Calculated properties

## FeB (Cmcm)
HSEsol results
DOS within ~0.4 eV of EF: 0.295 states/eV per atom
spin polarization near EF: -22.88 %
largest on-site spin moment: 2.594 μ_B
measured: FeB (Pnma): ordered moment 1.1 μB (for Fe, 4 K, magnetisation)

## InAl₅As₅Sb (Cm)
HSE06 results
computed maximum gap around the Fermi energy: 1.577 eV
computed ε(lowest unoccupied) − ε(highest occupied): 1.577 eV

## K₂Y₄Cu₄Se₉ (C2/m), neutral Cu self-interstitial, 38-atom supercell, elemental reference states
PET-MAD-S 1.6 (machine-learned potential) results
defect formation enthalpy ΔHf: 0.9 eV

## YScInN₃ (Pmmn)
HSE06 results
average volume per atom: 13 Å³ per atom

## Ti₆As₂O (C2/m)
r²SCAN results
DOS within ~0.4 eV of EF: 0.668 states/eV per atom

## IrNi3Se8 (P-3m1), sheet, 2 layers
r2SCAN+D3(BJ) results
cleaving energy: 0.7 J/m^2

## SrCa2WN4 (Pmn21), Ag substituting for Sr, 1 in 4
PBEsol results
net spin magnetisation per cell: 1 μ_B
largest on-site spin moment: 0.163 μ_B

## L12 NbIr₃, (311) facet, film 7.0 angstroms in thickness
HSE06 results
remark: doubtful: it includes the strain energy of another functional's geometry
surface energy per unit area: 3.7 J/m^2

## Sr2Au3Zn4Al (C222)
N12 results
DOS within ~0.4 eV of EF: 0.433 states/eV per atom

## Ti₄Rh₄AsP₃ (P4̄3m)
r²SCAN results
B0: 181 GPa

## SrCaGe (P4/nmm), (100) surface, 12.2 Å film
MACE-MPA-0 (machine-learned potential) results
surface energy per unit area: 0.5 J/m^2

## PH4Br (P4/nmm), neutral H interstitial, 48-atom cell
LDA results
net spin magnetisation per cell: 1 μ_B

## InGaBSb₃ (Imm2), (100) facet, film 6.2 angstroms in thickness
HSE06 results
remark: doubtful: it includes the strain energy of another functional's geometry
surface energy per unit area: 0.5 J/m^2

## TiCr2O6 (P-31m)
MACE-MPA-0 (machine-learned potential) results
B0: 182 GPa

## TaNb₂VN₄ (P6̄m2), (112̄0) facet, film 4.3 angstroms in thickness
MACE-MPA-0 (machine-learned potential) results
surface energy per unit area: 2.3 J/m^2

## MgNb₂Rh₃ (P4/mmm)
PET-OMAD-S (machine-learned potential) results
softest optical mode frequency at q = 0 (negative if unstable): 78.13 cm⁻¹